Within r2SCAN, ordered Sr₁.₅Ca₁.₅Ag₂ (Amm2, No. 38) is found to have a daylight through a 10 nm film of 49 %, a width of hyperbolic range of 0.00 eV and a mean interband ε2 from 800 to 2500 nm of 38.
Within r2SCAN+rVV10, RbBa₂PuBr₈ (Pmmm, No. 47) is found to have a magnetisation of 0.14 T.
IrTe₂ (iridium ditelluride) (C2, No. 5) was studied in r2SCAN+rVV10, where its calculated band gap with spin-orbit coupling equals 0.00 eV. Experiment gives IrTe2 (C2/m) a band gap of 0 eV (a metal, no gap).
Ba3Mn2WO9 (P-3m1) was studied in r2SCAN+U, where its mean Bader basin volume (Ba) equals 20.8 Å³, its mean Bader basin volume (Mn) equals 8.1 Å³, its mean Bader basin volume (W) equals 8.4 Å³ and its mean Bader basin volume (O) equals 12.3 Å³.
Ti₃Al₅ (Pmmm, No. 47) was studied in r2SCAN, where its mean Bader charge (Ti) equals 0.81 e and its mean Bader charge (Al) equals -0.49 e.
Within r2SCAN+rVV10, RbAgNpTe₃ (Cmcm, No. 63) is found to have a mean Bader charge (Rb) of 0.80 e, a mean Bader charge (Ag) of 0.01 e, a mean Bader charge (Np) of 1.71 e and a mean Bader charge (Te) of -0.84 e.
Within r2SCAN, LaYIn₆ (P6̄m2, No. 187) is found to have an absorption of a small sphere in water (400 to 700 nm) of 13 μm²/μm³ and an absorption of a small sphere in water (700 to 1350 nm) of 2.7 μm²/μm³.
La₃Cu₂Au₃ (Cmcm, No. 63) was studied in r2SCAN, where its absorption of a small sphere in water (400 to 700 nm) equals 26 μm²/μm³ and its absorption of a small sphere in water (700 to 1350 nm) equals 4.8 μm²/μm³.
Ba₂MgAg₂ (C2/m, No. 12) was studied in r2SCAN (remark: metallic, and in good metals electrons carry most of the heat), where its bulk over shear modulus equals 2.42, its longitudinal sound speed equals 2.69 km/s, its transverse sound speed equals 1.39 km/s, its mean sound speed equals 1.56 km/s, its Debye temperature equals 144 K and its minimum lattice thermal conductivity equals 0.29 W/(m K).
Within r2SCAN shifted to the HSE06 gap, SrRuF6 (P-1) is found to have a calculated onset above band gap of 0.14 eV, an onset of direct absorption at 10 per μm of 5.89 eV, a direct absorption at 589 nm of 0.00 per μm and an efficiency of an ideal solar cell 0.5 μm thick by direct absorption of 4.4 %.
RbGaSiO₄ (P31c, No. 159) was studied in r2SCAN, where its volume equals 15.5 Å³ per atom.
C₂H₈Br₃CuNO (P1̄, No. 2) was studied in r2SCAN+rVV10, where its elastic constant (C11) equals 36.5 GPa, its elastic constant (C12) equals 13.4 GPa, its elastic constant (C13) equals 13.1 GPa, its elastic constant (C22) equals 22.1 GPa, its elastic constant (C23) equals 13.7 GPa and its elastic constant (C33) equals 22.1 GPa.
Within r2SCAN, RbYbZrF₇ (Cmcm, No. 63) is found to have a mean electron effective mass of 12.00 electron masses.
LaIr₄Ge₂ (P4₂/mnm, No. 136) was studied in r2SCAN, where its resistivity times mean free path along worst axis equals 30.7 ×10⁻¹⁶ Ω m².
Within r2SCAN, Zr₅Ga (P4/mmm, No. 123) is found to have a volume of 21.9 Å³ per atom.
Within r2SCAN, BaPdZn2Ga (Imm2) is found to have a permittivity at 633 nm (ε1) of -9.6 and a permittivity at 633 nm (ε2) of 13.
Within r2SCAN, ScZr5N4 (C2/m) is found to have an electrons per atom (filled shells, Sc 3d) of 1.6, a band centre from the Fermi level (filled shells, Sc 3d) of -3.55 eV, an electrons per atom (filled shells, Zr 4d) of 2.7, a band centre from the Fermi level (filled shells, Zr 4d) of -2.53 eV, an electrons per atom (filled shells, N 2p) of 4.1 and a band centre from the Fermi level (filled shells, N 2p) of -4.82 eV.
Ba₂Mg₇F₁₈ (P1̄, No. 2) was studied in r2SCAN, where its shear modulus equals 41.8 GPa, its Young's modulus equals 107 GPa, its Poisson ratio equals 0.27, its density equals 3.98 g/cm³, its hydrostatic bulk modulus equals 77.9 GPa and its universal anisotropy index equals 0.18.
Y₂ScRhAl₃Si₂ (Amm2, No. 38) was studied in r2SCAN, where its permittivity at 633 nm (ε1) equals 10 and its permittivity at 633 nm (ε2) equals 21.
Fe3Ni2 (Pmna) was studied in r2SCAN, where its states at the Fermi level equals 0.62 per eV per atom.
Within r2SCAN, Sc₂HfAl₆ (P6/mmm, No. 191) is found to have an electrons per atom (filled shells, Sc 3d) of 2.1, a band centre from the Fermi level (filled shells, Sc 3d) of -1.89 eV, an electrons per atom (filled shells, Hf 5d) of 3.3, a band centre from the Fermi level (filled shells, Hf 5d) of -2.52 eV, an electrons per atom (filled shells, Al 3p) of 2.3 and a band centre from the Fermi level (filled shells, Al 3p) of -3.52 eV.
InGeTe (R3̄m, No. 166) was studied in r2SCAN+rVV10, where its mean Bader charge (In) equals 0.66 e, its mean Bader charge (Ge) equals -0.10 e and its mean Bader charge (Te) equals -0.56 e.
Within r2SCAN, LaPdAuSi₂ (I4̄m2, No. 119) is found to have an electrons per atom (filled shells, Au 5d) of 9.5, a band centre from the Fermi level (filled shells, Au 5d) of -5.55 eV, an electrons per atom (filled shells, Si 3p) of 3.0 and a band centre from the Fermi level (filled shells, Si 3p) of -3.52 eV.
MnCr₂VO₈ (Cmmm, No. 65) was studied in r2SCAN+U, where its interband ε2 (0.5 eV) equals 1.7, its interband ε2 (0.75 eV) equals 4.6, its interband ε2 (1 eV) equals 5.4, its interband ε2 (1.25 eV) equals 5.2, its interband ε2 (1.5 eV) equals 5.0 and its interband ε2 (2 eV) equals 4.8.
Y₃MgIn₂ (P4/mmm, No. 123) was studied in r2SCAN, where its electrons per atom (filled shells, Y 4d) equals 2.2, its band centre from the Fermi level (filled shells, Y 4d) equals -1.56 eV, its electrons per atom (filled shells, In 5s) equals 1.2, its band centre from the Fermi level (filled shells, In 5s) equals -5.82 eV, its electrons per atom (filled shells, In 5p) equals 2.4 and its band centre from the Fermi level (filled shells, In 5p) equals -2.02 eV.
Within r2SCAN, Zr₃AuN (Pm3̄m, No. 221) is found to have a volume of 17.6 Å³ per atom.
Within r2SCAN+U, FeAsO4 (Imma) is found to have a nearest neighbours (As–O) of 1.65 Å and a nearest neighbours (Fe–O) of 1.96 Å.
Zr₅CuBi₃ (P6₃/mcm, No. 193) was studied in r2SCAN, where its interband ε2 (3 eV) equals 14 and its interband ε2 (5 eV) equals 13.
Na₂VOF₄ (C2/c, No. 15) was studied in r2SCAN+U, where its net magnetic moment equals 0.12 μB per atom.
C₁₂H₁₂BrP (C2/m, No. 12) was studied in r2SCAN+SOC, where its r2SCAN gap with the coupling equals 3.11 eV.
Within r2SCAN, FeRh₅Al₆ (Immm, No. 71) is found to have a formation energy of -1.01 eV per atom.
Within r2SCAN, V₃Rh₅ (Cmmm, No. 65) is found to have a plasma frequency of 3.62 eV, a rms Fermi velocity of 3.20 ×10⁵ m/s, a resistivity times mean free path of 13.4 ×10⁻¹⁶ Ω m², a lowest plasma frequency of 3.13 eV, a highest plasma frequency of 4.26 eV and a resistivity times mean free path along best axis of 10.0 ×10⁻¹⁶ Ω m².